DFT results

tetragonal ZrCo$_2$Ge$_2$ (space group #139) (-0.8% equibiaxial strain in (110)) was studied in HSE03, where its volume per atom equals 14.1 Å3/atom.
Within DFT-LDA, rock-salt ScSe (+1% equibiaxial strain in (001)) is found to have a volume per atom of 19.5 Å3/atom. As measured, unstrained ScSe (Fm-3m) has a volume of 20.09 Å³/atom (diffraction).
rhombohedral TiCaO$_3$ (space group #148) was studied in LDA+U, where its volume per atom equals 11.9 Å3/atom. Experiment gives TiCaO3 (Pnma) a volume of 11.18 Å³/atom (diffraction).
Within GGA-PBEsol, orthorhombic RuB$_2$ (space group #59) (-0.5% equibiaxial strain in (010)) is found to have a volume per atom of 8.8 Å3/atom. When unstrained RuB2 (Pmmn) is measured, the volume is 8.97 Å³/atom (diffraction).
tetragonal ZnTiMg (space group #129) was studied in HISS+SOC, where its volume per atom equals 17.5 Å3/atom.
Within GGA-PBEsol, triclinic LiC$_2$HO$_2$ (space group #2) is found to have a volume per atom of 9.7 Å3/atom. In the lab, it shows a volume of 9.79 Å³/atom (120 K, diffraction).
cubic Mn$_4$TiSc (space group #216) was studied in SevenNet-0 (machine-learned potential), where its volume per atom equals 13.4 Å3/atom.
Within AM05, cubic TiMgF$_6$ (space group #225) is found to have a volume per atom of 14.4 Å3/atom.
orthorhombic NiLaO$_3$ (space group #74) was studied in PET-MAD-S 1.6 (machine-learned potential), where its volume per atom equals 11.1 Å3/atom. When NiLaO3 (R-3c) is measured, the volume is 11.25 Å³/atom (diffraction).
orthorhombic InMnSi (space group #47) was studied in HSE, where its volume per atom equals 20.1 Å3/atom.
Within PET-OMat-S (machine-learned potential), Cd8S3SeTe4 (space group P3m1) is found to have a volume per atom of 31.6 Å3/atom.
FeO2 (space group P42nm) (+0.8% uniaxial strain along [100]) was studied in GGA-PBEsol, where its volume per atom equals 8.7 Å3/atom. Experiment gives unstrained FeO2 (P1) a volume of 14.21 Å³/atom (diffraction).
Within r²SCAN, cubic ordered Mg$_{0.75}$Zn$_{0.25}$S (space group #215) is found to have a volume per atom of 21.9 Å3/atom.
Within MACE-MPA-0 (machine-learned potential), CaLaSi2 (space group Pmc21) is found to have a volume per atom of 24.5 Å3/atom.
Ca2RhNiGe2 (space group P-4m2) was studied in PET-OMat-S (machine-learned potential), where its volume per atom equals 19.9 Å3/atom.
Within r2SCAN+rVV10, tetragonal CoRu$_2$Hf$_3$ (space group #123) is found to have a volume per atom of 16.2 Å3/atom.